C10H8BCl2N2 (P-1): calculated and measured properties

Volume. Calculations give 10.83 Å³/atom with rVV10, 10.07 Å³/atom with LDA, 10.98 Å³/atom with r2SCAN+D3(BJ)-ATM, 12.3 Å³/atom with BEEF-vdW, 11.28 Å³/atom with PET-MAD-S 1.6+D3(BJ) (machine-learned potential), 10.76 Å³/atom with r2SCAN+rVV10, 11.17 Å³/atom with HSE06+D3, 10.86 Å³/atom with r2SCAN+D3(BJ) and 11.04 Å³/atom with PET-OMat-S+D3(BJ) (machine-learned potential). Measurements give 11.18 Å³/atom (100 K, diffraction).